{"compound": "ZrSiC2", "space_group": "R3m", "method": "DFT (LDA)", "V/N [Å3/atom]": 12.8}
{"compound": "ordered Cd0.5Zn0.5Se", "space_group": "#160", "method": "DFT-PBEsol", "E_f [eV atom⁻¹]": -0.59}
{"compound": "bulk Janus 3R-MoSSe", "system": "+2% uniaxial strain along [11-20], other dimensions held", "method": "PBE+D3(BJ)", "remark": "doubtful", "effective mass of electrons [m₀]": 0.65}
{"compound": "Al5N4As", "space_group": "I-4", "method": "DFT-PBEsol", "remark": "doubtful", "hole effective mass (harmonic mean over directions) [m₀]": 1.642}
{"compound": "MgSnZn2O4", "space_group": "P-42m", "system": "-1.6% uniaxial strain along [001]", "method": "PBE+D3", "remark": "doubtful", "hole effective mass (harmonic mean over directions) [m₀]": 1.692}
{"compound": "HfTaC2", "space_group": "R-3m", "method": "DFT-PBE", "V/N [Å3/atom]": 11.8}
{"compound": "ordered Sc0.25In0.5Ga0.25N", "space_group": "#8", "system": "-1% biaxial strain in the (001) plane", "method": "DFT-HSE06", "theoretical band gap [eV]": 2.10}
{"compound": "FeLi2Ni3O8", "space_group": "#166", "system": "+2.25% biaxial strain in the (0001) plane, other dimensions held", "method": "DFT (LDA)", "D(E) averaged from about 0.4 eV below to about 0.4 eV above EF [states/eV per atom]": 0.493, "spin polarization around the Fermi energy [%]": -53.45, "maximum local spin moment [Bohr magnetons]": 1.199, "strain energy per atom [meV/atom]": 9.120, "average in-plane normal stress (+ tensile, − compressive) [GPa]": 7.520}
{"compound": "3C-silicon carbide", "experiment": "volume = 10.35 Å³/atom (diffraction)", "method": "RPBE", "V/N [Å3/atom]": 10.7}
{"compound": "AlHfN3Zr", "space_group": "#156", "method": "r2SCAN+rVV10", "D(E) averaged from about 0.2 eV below to about 0.2 eV above EF [states/eV per atom]": 0.161}
{"compound": "ordered Mg0.5Zn0.5O", "space_group": "#123", "experiment": "Mg0.5Zn0.5O (alloy, P63mc): band gap = 4.5 eV (film)", "method": "GW (G0W0 from PBE)", "theoretical minimum direct band gap [eV]": 4.063}
{"compound": "Li4Pd2AgAl", "space_group": "R-3m", "method": "MACE-MPA-0 (machine-learned potential)", "E_f [eV atom⁻¹]": -0.36}
{"compound": "Bi2GeTe4", "space_group": "#166", "system": "-3% biaxial strain in the (0001) plane", "method": "DFT (LDA)", "strain energy per atom [meV/atom]": 14.20, "average in-plane normal stress (+ tensile, − compressive) [GPa]": -2.497}
{"compound": "Ti3Pb", "space_group": "P63/mmc", "method": "PET-OMAD-S (machine-learned potential)", "V/N [Å3/atom]": 17.9}
{"compound": "AlGaInSb3", "space_group": "#156", "method": "DFT-PBEsol", "Voigt–Reuss–Hill shear modulus [GPa]": 25.15, "polycrystalline Young's modulus (Hill) [GPa]": 64.33, "elastic stiffness constant C11 [GPa]": 85.53, "elastic stiffness constant C12 [GPa]": 32.52, "elastic stiffness constant C13 [GPa]": 26.85, "elastic stiffness constant C33 [GPa]": 93.33}
{"compound": "rocksalt tin(II) telluride", "space_group": "#225", "experiment": "shear modulus = 20.8 GPa (isotropic average of measured elastic constants), Young's modulus = 51.2 GPa (ultrasonic pulse echo), C11 = 112.5 GPa (298 K), C12 = 2.1 GPa (298 K), C44 = 9.69 GPa (298 K), Poisson's ratio = 0.3 (ultrasonic pulse echo)", "method": "SevenNet-0 (machine-learned potential)", "Voigt–Reuss–Hill shear modulus [GPa]": 26.48, "polycrystalline Young's modulus (Hill) [GPa]": 66.69, "elastic stiffness constant C11 [GPa]": 116.2, "elastic stiffness constant C12 [GPa]": 11.09, "elastic stiffness constant C44 [GPa]": 16.10, "Voigt-Reuss-Hill Poisson ratio ν_VRH": 0.259}
{"compound": "CaYAl8", "space_group": "Cmmm", "system": "+1.2% uniaxial strain along [010]", "method": "DFT-PBE", "theoretical band gap [eV]": 0.00}
{"compound": "HfNbO4", "space_group": "#166", "system": "+1.2% uniaxial strain along [0001]", "method": "DFT-r2SCAN", "mean strain normal to the load axis [%]": -0.460}
{"compound": "BC2N", "space_group": "Pmm2", "system": "+3% uniaxial strain along [010]", "experiment": "unstrained BC2N (phase not stated): band gap = 2.0 eV", "method": "HSE06@PBE", "theoretical band gap [eV]": 2.70}
{"compound": "FeLa4Mn3Si4", "space_group": "#25", "system": "-3% biaxial strain in the (001) plane", "method": "PET-OMat-S (machine-learned potential)", "strain energy per atom [meV/atom]": 10.86, "average in-plane normal stress (+ tensile, − compressive) [GPa]": -3.095}
{"compound": "NbFeP", "space_group": "F-43m", "method": "BLYP", "V/N [Å3/atom]": 15.0}
{"compound": "HfO4Sn", "space_group": "#113", "system": "-3% uniaxial strain along [110]", "method": "SevenNet-0 (machine-learned potential)", "V/N [Å3/atom]": 12.4}
{"compound": "hexagonal-diamond Ge", "space_group": "P63/mmc", "system": "+0.8% uniaxial strain along [11-20]", "method": "DFT-r2SCAN", "strain energy per atom [meV/atom]": 0.612, "uniaxial stress (+ tensile, − compressive) [GPa]": 1.062}
{"compound": "KS2Y", "space_group": "#166", "system": "+0.5% uniaxial strain along [11-20]", "experiment": "unstrained KS2Y (R-3m): volume = 25.54 Å³/atom (293 K, diffraction)", "method": "DFT-r2SCAN", "V/N [Å3/atom]": 25.9}
{"compound": "Bi2MnV", "space_group": "#164", "method": "DFT-r2SCAN", "net magnetization [μB per atom]": 1.53}
{"compound": "PtAuNi2Si4", "space_group": "Pm", "method": "revPBE", "E_f [eV atom⁻¹]": -0.27}
{"compound": "CaGaGeH", "space_group": "P3m1", "system": "+2% biaxial strain in the (0001) plane, other dimensions held", "method": "PET-OMAD-S (machine-learned potential)", "remark": "without LO-TO splitting", "top zone-centre optical mode [cm^-1]": 1173}
{"compound": "F6O4PbZr3", "space_group": "#225", "method": "DFT-r2SCAN", "remark": "without LO-TO splitting", "top zone-centre optical mode [cm^-1]": 664}
{"compound": "Ag3Cu2In", "space_group": "#187", "system": "+3% biaxial strain in the (0001) plane", "method": "DFT-PBE", "remark": "doubtful", "strain energy per atom [meV/atom]": 12.04}
{"compound": "ordered AlAs0.5Sb0.5", "space_group": "#115", "method": "PBE+D3", "vt (polycrystal) [km/s]": 2.935, "Debye temperature from elastic constants [K]": 326.7}
{"compound": "BiO3Ru", "space_group": "#161", "system": "+1.5% biaxial strain in the (0001) plane", "method": "MACE-MPA-0 (machine-learned potential)", "V/N [Å3/atom]": 12.9}
{"compound": "AuCu2", "space_group": "#225", "method": "DFT-PBE", "V/N [Å3/atom]": 17.3}